compound  symmetry  system  theory  remark  result  experiment
La2BiS  R-3m  -  r²SCAN+SOC  doubtful: it includes the strain energy of another functional's geometry  ΔE$_f$ -1.81 eV per atom  -
Pt5Al  Cmmm  -  BEEF-vdW  -  V/N 15.5 A^3/atom  -
monoclinic Ti$_4$Nb$_3$  No. 11  neutral V$_\text{Nb}$ center (site 2 of 3), 28-atom cell, Nb-rich  BLYP  doubtful: it includes the strain energy of another functional's geometry  defect formation energy 1.29 eV  -
MgIr$_8$  -  (110) thin film, about 12 Å thick ({100} on the underlying cubic axes), with Co for the outermost Ir  HSE06  -  calculated electronic band gap 0.00 eV  -
orthorhombic CaYZn$_4$  No. 71  -  r²SCAN+SOC  -  ΔE$_f$ -0.37 eV per atom  -
Hg3Zn2Te5  F222  As substituting for Te (site 2 of 3), 1 in 15  r²SCAN+D3(BJ)  -  ΔE$_{sub}$ 1.00 eV  -
FeAlO4  I41md  (110) surface, 8.7 Å film  BEEF-vdW  not the ground state; doubtful: it includes the strain energy of another functional's geometry  E$_{surf}$ 0.80 J/m²  -
orthorhombic Rb$_2$MgClBr$_3$  No. 71  -  PET-OMAD-S (machine-learned potential)  -  V/N 31.7 A^3/atom  -
(001) orthorhombic Zr$_2$TaGe$_6$ surface  No. 21  13.9 Å film  r²SCAN+rVV10  -  E$_{surf}$ 1.81 J/m²  -
orthorhombic perovskite magnesium titanium trioxide  -  -  MACE-MPA-0 (machine-learned potential)  -  V/N 10.1 A^3/atom  MgTiO3 (R-3): volume 10.26 Å³/atom (diffraction)
Fe2CoNi3  Cmmm  (100) surface, 5.2 Å film  HSE06  -  maximum spin magnetic moment on a single atom 3.429 Bohr magnetons  -
(111) cubic MoZn$_3$ surface  No. 221  6.6 Å film  MS1  -  calculated electronic band gap 0.00 eV  -
(110) tetragonal Sc$_2$HfCu surface  No. 123  8.9 Å film  PBEsol  -  E$_{surf}$ 1.43 J/m²  -
tetragonal Ba$_2$SrPd$_4$Sn$_3$  No. 115  neutral V$_\text{Pd}$ center (site 2 of 3), 30-atom cell  HSE06  -  density of states within about 0.4 eV of the Fermi energy 0.497 states/eV per atom  -
monoclinic Ti$_3$W$_5$  No. 12  -  SOGGA  -  density of states within about 0.4 eV of the Fermi energy 0.979 states/eV per atom  -
orthorhombic Ni$_7$LiCu$_4$  No. 25  -  MACE-MPA-0 (machine-learned potential)  -  ΔE$_f$ 0.00 eV per atom  -